First-principles data

DFT-r2SCAN gives orthorhombic B2 Na1 P2 (Pmm2) a spectral width of the transparent region above the lowest plasmon frequency of 0.24 eV, a width of the spectral range with hyperbolic behavior of 1.07 eV, a CIE 1976 a,b chroma of 54, a CIE L* of 52, an a* value of 52 and a CIELAB b* of 15.

DFT-r2SCAN predicts that rhombohedral Li1 P2 Sb1 Se6 (R-3) has a ΔHf of -0.41 eV per atom.

r²SCAN+rVV10 predicts that cubic barium stannate (Pm-3m) has a crystal density of 7.23 g/cc, an energy above the lowest-energy combination of other phases of -41 meV atom⁻¹ and a cohesive energy of 5.41 eV per atom. Experiment gives BaSnO3 (Pm-3m) a density of 7.238 g/cm³.

DFT-r2SCAN gives orthorhombic Cu4 Li1 Pd1 (Cmmm) an electrical resistivity at 300 K of 3.5 μΩ·cm.

r²SCAN+rVV10 predicts that rhombohedral Hg1 K4 P2 (R-3m) has a ΔHf of -0.48 eV per atom.

a learned potential, harmonic, on a structure that the potential relaxed and DFT didn't gives hexagonal Hf6 Ru1 Sn2 (P-62m) (element: Sn) a lowest Γ-point optical phonon frequency from a machine-learned potential (negative if imaginary) of 73 cm⁻¹, a ML-potential frequency of the top Gamma-point phonon excluding the LO shift of 190 cm⁻¹, a lowest phonon frequency at cell-doubling wavevectors from a machine-learning potential (negative if imaginary) of 38 cm⁻¹, a frequency of the most unstable phonon mode with a machine-learned interatomic potential (negative, or 0 if all modes are stable) of 0 cm⁻¹, a highest phonon wavenumber calculated with a machine-learning force field of 205 cm⁻¹ and an average vibrational frequency calculated with a machine-learned force field of 118 cm⁻¹.

DFT-r2SCAN predicts that YRh4B4 (P42/nmc) has a crystal density of 8.64 g/cc, an energy above the lowest-energy combination of other phases of 17 meV atom⁻¹, a cohesive energy of 6.27 eV per atom and an electronic DOS g(EF) of 0.47 per eV per atom.

DFT-HSE06 predicts that tetragonal platinum(II) sulfide (PtS) (P4_2/m) has a calculated direct gap Eg^dir of 1.38 eV. When PtS (P42/mmc) is measured, the optical gap is 0.8 eV (298 K).

a learned potential, which relaxed it where DFT didn't gives orthorhombic In2 N1 Sr3 (Pmmn) a MLFF-relaxed volume of 27.81 A^3/atom, a formation energy E_f from a purely MLIP-based relaxation of -0.531 eV per atom and an E_hull (ML potential only, no DFT relaxation) of 51 meV atom⁻¹.

r²SCAN+rVV10 gives Nb2BCl2 (P-3m1) an atomic volume of 17.2 A^3/atom.

DFT-HSE06 predicts that trigonal Li1 Nb1 O6 W1 (P3) has a calculated direct gap Eg^dir of 4.35 eV.

DFT-r2SCAN predicts that tetragonal Sn3 Sr1 (P4mm) has a total magnetic moment per atom of 0.00 μB/atom.

DFT-r2SCAN predicts that AgHg2In (P4/mmm) has an atomic volume of 22.5 A^3/atom.

DFT-r2SCAN predicts that ScTiTaO6 (P42nm) has an energy above the lowest-energy combination of other phases of 28 meV atom⁻¹.

r²SCAN+rVV10 gives rhombohedral calcium cyanamide (CaCN2) (R-3m) an atomic volume of 14.3 A^3/atom. Measurements on it find a volume of 14.54 Å³/atom (diffraction).

DFT-r2SCAN predicts that tetragonal Mo1 Na4 O5 (I4) has a total magnetic moment per atom of 0.00 μB/atom.